[r2SCAN meta-GGA] CsCl-type caesium auride: lattice constant a = 4.280 Å, density = 6.989 g/cm³, mean distance to the nearest neighbour = 3.706 Å; vs expt.: a = 4.258 Å (single crystal, single-crystal structure refinement), density = 7.065 g/cm³ (CsCl type)
[r2SCAN meta-GGA] ZnCa2O3 (space group No. 187): density = 3.597 g/cm³, mean distance to the nearest neighbour = 2.211 Å, lattice constant a = 3.870 Å, lattice constant c = 13.77 Å, mean distance from the Ca site to its 5 nearest neighbours = 2.276 Å
[DFT-LDA] bct elemental tin (space group No. 139), +2.4% biaxial (110) strain at constant perpendicular cell length: density of states within about 0.2 eV of the Fermi level = 0.524 states/eV per atom, mean Fermi velocity = 15.10 10⁵ m/s, mean in-plane stress, positive in tension = 2.704 GPa
[DFT (PBEsol)] RuVN2 (space group No. 174): density of states within about 0.4 eV of the Fermi level = 0.759 states/eV per atom